Simulation summary

formula, space group, case, method, remark, result, measured
YNiLiSi2 (yttrium nickel lithium silicide), I-4m2, -, HSE06 hybrid DFT, -, wavenumber of the lowest-lying optical phonon at the Brillouin zone centre (negative if imaginary) 158.8 cm⁻¹, -
Ti3ZrB2S2, P3m1, -, r²SCAN-L, -, formation enthalpy -1.2 eV atom⁻¹, -
InAl3Sb4 (indium aluminum antimonide), P3m1, -, r2SCAN meta-GGA, -, volume 31 Å3/atom, -
Li2SrTiO4 (lithium strontium titanium oxide), I-42m, -, r2SCAN meta-GGA, -, static dielectric constant κ 10, -
Hf3Nb3Au2, R32, -, BEEF-vdW, -, formation enthalpy -0.2 eV atom⁻¹, -
MnFe2Co3 intermetallic, P4/mmm, -, MS1, -, N(E) within ~0.2 eV of EF 0.274 states/eV per atom; spin polarisation of the electronic states near the Fermi level 56.97 %; maximum local spin moment 3.220 Bohr magnetons, -
InAsO4, I-4, -, r2SCAN meta-GGA, doubtful, directionally averaged hole effective mass (harmonic mean) 4.261 m₀, -
TiMnTe4 (titanium manganese telluride), P-3m1, at 2 GPa, DFT-LDA, -, N(E) within ~0.2 eV of EF 0.645 states/eV per atom; spin polarisation of the electronic states near the Fermi level -29.89 %; maximum local spin moment 2.739 Bohr magnetons, -
YSc2S3 (yttrium scandium sulfide), P-3m1, -, WC, -, N(E) within ~0.2 eV of EF 0.467 states/eV per atom; arithmetic mean of the Voigt and Reuss shear moduli 57.11 GPa; Hill-averaged Young's modulus 146.1 GPa; C11 182.0 GPa; C12 58.05 GPa; C13 89.47 GPa, -
PtSn3S3Se5, P3m1, -, vdW-DF2, doubtful: the gap is so narrow that the bands may be crossed or inverted, calculated min. direct gap 0.628 eV, -
RuNiZn2, P4/mmm, -, vdW-DF, -, formation enthalpy -0.1 eV atom⁻¹, -
YGa2Si2 (yttrium gallium silicide), P-3m1, -, AM05, -, volume 20 Å3/atom, -
CuAl3 intermetallic, Pm-3n, -, PET-OMAD-S (machine-learned potential), -, volume 15 Å3/atom, -
alpha-Sn, Fd-3m, -1% biaxial strain in the (110) plane, PET-OMat-S (machine-learned potential), -, volume 36 Å3/atom, unstrained Sn (Fd-3m): volume = 34.19 Å³/atom (diffraction)
Mg8SeSTe6, Pm, uniaxial strain ∥ [010]: +2%, HSE06 hybrid DFT, -, calculated band gap 3.3 eV, -
LaIrNi intermetallic, P-6m2, -, rSCAN, "doubtful: the average over energy may be far from the value at the Fermi level itself, and can even change the other way", N(E) within ~0.2 eV of EF 0.592 states/eV per atom, -